Simulation summary

Task: estimate the DD-RSH-CAM result for α-magnesium hydride (structure from r2SCAN relaxation).
Answer: calculated band gap 6.11 eV

As measured, CeSn3 (Pm-3m) has a formation enthalpy of -234 kJ/mol, or -0.607 eV per atom (give or take 0.021, by direct calorimetry).
Task: estimate the HSEsol result for cubic Ce-Sn compound CeSn₃ (space group Pm-3m).
Answer: energy of formation -0.64 eV per atom

In experiments on LiClO4 (Pnma), the volume is 11.91 Å³/atom (173 K, diffraction).
Q: What does DFT-PBE give for orthorhombic lithium perchlorate (space group Pnma)?
A: The volume is 12.8 Å³ per atom.

Task: estimate the DFT-PBEsol result for monoclinic BaTe₄O₉ (space group C2/c).
Answer: electronic permittivity 4.63

Experiment gives CaI2 (P-3m1) a band gap of 6.0 eV.
Task: estimate the HSEsol result for CaI2 (space group P-3m1).
Answer: calculated band gap 4.63 eV

Experiment gives CsTbCdSe3 (Cmcm) a = 4.261, b = 15.832, c = 11.11 Å (153 K, diffraction, on the paper's own axes).
Q: What does DFT (LDA) give for CsTbCdSe3 (space group Cmcm)?
A: The lattice constant a is 4.173 Å, the lattice constant b is 15.464 Å and the lattice constant c is 10.836 Å.

Task: estimate the revPBE+D3 result for AlTi4N3 (space group P63/mmc).
Answer: energy of formation -1.57 eV per atom

In experiments on WOF4 (C2/m), the volume is 14.86 Å³/atom (diffraction).
Task: estimate the PET-MAD (a learned potential that was trained on r²SCAN), at its own relaxed structure and not DFT's result for triclinic tungsten oxytetrafluoride (space group P-1).
Answer: volume 14.7 Å³ per atom